DFT results

We ran PBEsol on RhIn3Te(110) [Pnma, No. 62] (remark: perhaps lowered by a distortion) and found that its surface energy γ is 0.45 J/m2.
When Tl2GeO3 [C2/c] (carriers: electrons) is calculated with HSE06, the HSE06 conduction-band effective mass in the light-mass direction is 0.46 m_0, the me* (HSE06, heaviest direction) is 0.72 m_0, the assured DOS mass md* for electrons from HSE06 is 0.56 m_0, the HSE06 Fermi surface complexity factor for electrons is 1.2, the assured electron complexity factor (HSE06) is 1 and the HSE06 minimum direct CB1–CB2 splitting near the CBM is 0.02 eV.
When RaAg2SnS4 [I222, No. 23] (elements: metals) is calculated with r²SCAN, the ΔE for the lowest-energy site swap of two unlike atoms is 1.34 eV.
We ran r²SCAN on V4Au2C3 [P-3m1, No. 164] and found that its bulk elastic modulus is 224 GPa.
When Zn4S3Cl2 [Pmn21, No. 31] is calculated with r2SCAN+rVV10, the net spin moment is 0.00 Bohr magnetons per atom.
When Ca6Ga2As2Se5 [R3m, No. 160] is calculated with r²SCAN, the r2SCAN electronic dielectric constant is 7.42.
We ran r²SCAN on Ir2InGa [P4/mmm, No. 123] and found that its heat of formation is -0.31 eV atom⁻¹.
We ran r²SCAN on Ti3O(211) [Pmma, No. 51] and found that its work function is 3.79 eV.
We ran r²SCAN on AuScS2 [R-3m, No. 166] and found that its net spin moment is 0.00 Bohr magnetons per atom.
When Zr7Nb2N10 [P63/mmc, No. 194] is calculated with PBEsol, the heat of formation is -1.60 eV atom⁻¹.
We ran r2SCAN+rVV10 on AgMgAlS3 [Cc, No. 9] and found that its average volume per atom is 21.6 A^3/atom.
When Zn11Se10Cl2 [P-4m2, No. 115] is calculated with r2SCAN+rVV10, the ρ_calc is 5.05 g cm⁻³, the signed distance to the hull of all other phases (positive above) is 7 meV atom⁻¹ and the energy of cohesion is 2.99 eV atom⁻¹.
We ran HSE06 on CeGeAsO6 [P312, No. 149] and found that its theoretical band-gap energy is 3.78 eV.
When Lu2CuO4 [I4/mmm, No. 139] is calculated with r2SCAN+U, the largest atom-resolved magnetic moment is 0.57 μ_B, the saturation magnetization is 0.00 T and the energy of the lowest non-ferromagnetic order relative to the ferromagnetic state is -176 meV per magnetic atom.
We ran r²SCAN on FeSi22O44(PO4) [P1, No. 1] and found that its average volume per atom is 12.7 A^3/atom.
We ran r²SCAN on MgPd4(210) [P213, No. 198] and found that its surface energy γ is 1.50 J/m2.
We ran r²SCAN on Pd4Sb(0001) [R-3m, No. 166] and found that its work function is 4.84 eV.
When lime (CaO) is calculated with r2SCAN+rVV10, the average electron effective mass is 0.57 m_0. When CaO (phase not stated) is measured, the electron mass is 0.5 m_e (700 K, Hall mobility).
When Ca4SbAs [I4mm] is calculated with HSE06, the theoretical band-gap energy is 0.60 eV.
We ran HSE06 on GaTaO4 [C2/m, No. 12] and found that its theoretical band-gap energy is 5.82 eV. Experiment gives GaTaO4 (P2/c) a band gap of 4.61 eV (powder, diffuse reflectance).
When PaSi4N7 [F-43m, No. 216] is calculated with r²SCAN, the net spin moment is 0.00 Bohr magnetons per atom.
When BaCa2Cl6 [P-31m] is calculated with r²SCAN, the theoretical band-gap energy is 6.32 eV.
When K6Bi2O(11-20) [R-3, No. 148] is calculated with r²SCAN (remark: on (11−20), next to K and O), the E_ads(dissociated H2, adjacent fragments, r2SCAN) is -1.31 eV.
We ran r²SCAN on Sm4RhSn4 [C2/m, No. 12] and found that its average volume per atom is 26.8 A^3/atom.